- Co1 Ni3 Si8 (Pm-3m, no. 221): PBEsol unit-cell edge length a 5.356 angstrom
- Al1 As2 Ga2 Sb1 (Cm, no. 8): PBE shortest nearest-neighbor distance 2.486 angstrom
- Sb2 Si1 Zn1 (R3m, no. 160), Al_{Si}, 1 in every 13 substituted: AM05 (remark: doubtful: it includes the strain energy of another functional's geometry) energy of substitution -0.7 eV
- Cu1 O1 (P42/mmc, no. 131): rSCAN N(E) within ~0.2 eV of EF 0.551 states/eV per atom, mean carrier speed at the Fermi energy 2.974 10⁵ m/s
- Al4As3P (P63mc): PBEsol hole effective mass mh* harmonically averaged over directions 0.318 m_0, alloy formation enthalpy from the P63mc parent compounds AlAs and AlP 2.870 meV per atom
- ThCr2Si2-type BaCo2As2 (I4/mmm, no. 139): PBEsol N(E) within ~0.4 eV of EF 0.803 states/eV per atom, spin polarization near EF 16.01 %, maximum local spin moment 0.475 μB
- Sb4STe5 (P1), neutral S-on-Te antisite (site 4 of 5), 30-atom cell: PBE+D3(BJ) average outward relaxation of the first-neighbor shell around the defect -0.093 angstrom, maximum atomic displacement in the host lattice 0.140 angstrom
- PtPdGe2 (Pmn21), (010) surface, 17.4 Å film: PBEsol N(E) within ~0.2 eV of EF 0.386 states/eV per atom
- HfNbO4 (P4/mmm): PBE unit-cell edge length a 3.576 angstrom, cell length c 5.014 angstrom, density 8.684 g cm⁻³, average nearest-neighbor distance ⟨dNN⟩ 2.178 angstrom, shortest nearest-neighbor distance 2.175 angstrom
- delta-CsPbI3, (010) slab, 4.8 Å thick film: PBEsol ionization potential (IP) 6.0 eV [experiment: CsPbI3 (orthorhombic perovskite, Pnma): ionisation energy 6.25 eV (film, UPS with fitted band onset)]
- C5 Hf3 W3 (Cm, no. 8): LDA N(E) within ~0.4 eV of EF 0.352 states/eV per atom
- BaNiS2 (P4/nmm), (100) surface, 6.5 Å film: PBE E_surf 0.6 J/m2
- Mg2Zn2SnSiO8 (Imm2): PBEsol (remark: doubtful) hole effective mass mh* harmonically averaged over directions 2.132 m_0
- L12 MgAg3 (Pm-3m), (111) surface, 4.7 Å film: LDA (remark: doubtful) work function 4.5 eV
- Ni1 Pt1, (100) thin film, thickness ≈ 9 Å, indexed as {111} in the underlying cubic cell, Pd substituted for the outermost Pt: PBE average nearest-neighbor distance ⟨dNN⟩ 2.558 angstrom, vertical distance between the top and bottom atoms 6.677 angstrom, distance from a substituent to the closest unsubstituted atom of the slab 2.617 angstrom
- 3R-NbS2: LDA (remark: doubtful: it includes the strain energy of another functional's geometry) formation energy per atom -1.2 eV per atom [experiment: NbS2 (phase not stated): formation enthalpy -356 kJ/mol (298.15 K)]
- alpha-Ti, Zr_{Ti}, 1 in every 36 substituted: PBEsol energy of substitution 0.2 eV
- ZrOSe (P4/nmm), (100) surface, 9.1 Å film: r2SCAN CBM depth below vacuum 4.1 eV
- N1 W1 (P63mc, no. 186), (10-10) slab, 10.1 Å thick film: rev-vdW-DF2 calculated energy band gap 0.0 eV
- BaSrO2 (P4/mmm), (110) surface, 8.2 Å film: WC E_surf 0.5 J/m2
- As1 Sb1 (R3m, no. 160), (11-20) slab, 18.3 Å thick film: PBEsol calculated energy band gap 0.0 eV [experiment: bulk As1 Sb1 (R3m): band gap 0 eV (metallic, no gap)]
- LaCrO3 (R-3c): revPBE maximum local spin moment 2.185 μB [experiment: LaCrO3 (perovskite, Pnma): ordered moment 2.8 μB (for Cr)]
- Sb2 Se3 (Pnma, no. 62), freestanding sheet, 2L: LDA CBM depth below vacuum 4.6 eV [experiment: Sb2 Se3 (Pnma): electron affinity 4.15 eV]
- C2 Si1 W1 (P3m1, no. 156), (11-20) slab, 7.8 Å thick film: PBEsol work function 4.6 eV